Calculations on CuIn$_2$S$_3$Cl (space group R$\bar{3}$m) with r²SCAN yield an E$_f$ of -0.80 eV per atom. Calculations on HgSc2O4 (space group Fd-3m) with HSE06 yield an E$_f$ of -2.72 eV per atom. With r²SCAN+rVV10, we obtain for delafossite-type CuTaN$_2$ an E$_f$ of -0.74 eV per atom. With r²SCAN, we obtain for LiAlS$_2$ (space group P4$_1$2$_1$2) an E$_f$ of -1.44 eV per atom. With r²SCAN+rVV10, we obtain for Cu$_3$NbSe$_2$S$_2$ (space group Cmm2) an E$_f$ of -0.64 eV per atom. Calculations on RbNa3TiS4 (space group R3m) with HSE06 yield an E$_f$ of -1.39 eV per atom. With r²SCAN+rVV10, we obtain for TlLaSe2 (space group P63/mmc) an E$_f$ of -1.64 eV per atom. As measured, LiCl (phase not stated) has a formation enthalpy of -97.6 kcal/mol (from solid metal and gaseous halogen). Calculations on LiCl (space group P6$_3$mc) with r²SCAN yield an E$_f$ of -2.07 eV per atom. Calculations on BaAu$_2$Se$_2$ (space group I4$_1$/amd) with r²SCAN yield an E$_f$ of -1.02 eV per atom. With r²SCAN+rVV10, we obtain for NaLi3Pt2 (space group P-6m2) an E$_f$ of -0.36 eV per atom. Calculations on Th$_2$Sb$_2$AsSe (space group P4mm) with PBEsol yield an E$_f$ of -1.19 eV per atom. Calculations on HfFeSi (space group Pnma) with r²SCAN+rVV10 yield an E$_f$ of -0.70 eV per atom. Calculations on Hg$_2$Mo$_2$O$_7$ (space group P$\bar{1}$) with r²SCAN yield an E$_f$ of -1.60 eV per atom. With r²SCAN+U, we obtain for KNaNiO$_3$ (space group Cmcm) an E$_f$ of -1.19 eV per atom. Calculations on Li$_2$ZnMo$_2$N$_4$ (space group R3m) with PBEsol yield an E$_f$ of -0.62 eV per atom. With r²SCAN+rVV10, we obtain for CaYTe$_2$ (space group R$\bar{3}$m) an E$_f$ of -1.72 eV per atom. With r²SCAN+rVV10, we obtain for Cs$_2$Zn$_{10}$P$_3$I$_{13}$ (space group Cm) an E$_f$ of -0.74 eV per atom. Calculations on YTa$_2$O$_6$ (space group Pmn2$_1$) with r²SCAN yield an E$_f$ of -3.21 eV per atom. With r²SCAN, we obtain for LuSe$_2$S (space group Cmcm) an E$_f$ of -1.36 eV per atom. Calculations on SrMg$_5$Sb$_2$As$_2$ (space group P$\bar{3}$m1) with r²SCAN+rVV10 yield an E$_f$ of -0.82 eV per atom. In experiments on Sr2PbO4 (Pbam), the formation enthalpy is -1565 kJ/mol (powder, 298.15 K, isoperibol solution calorimetry in 6M HCl). With HSE06, we obtain for Sr$_2$PbO$_4$ (space group Pbam) an E$_f$ of -2.05 eV per atom. Calculations on α-AgGaO2 (space group R-3m) with r²SCAN+rVV10 yield an E$_f$ of -1.47 eV per atom. In the lab, Sr(NH2)2 (I41/amd) shows a formation enthalpy of -83.2 kcal/mol, or -0.515 eV/atom (298 K). With r²SCAN, we obtain for Sr(NH$_2$)$_2$ (space group I4$_1$/amd) an E$_f$ of -0.64 eV per atom. With r²SCAN+rVV10, we obtain for CaAgSb (space group Pnma) an E$_f$ of -0.80 eV per atom.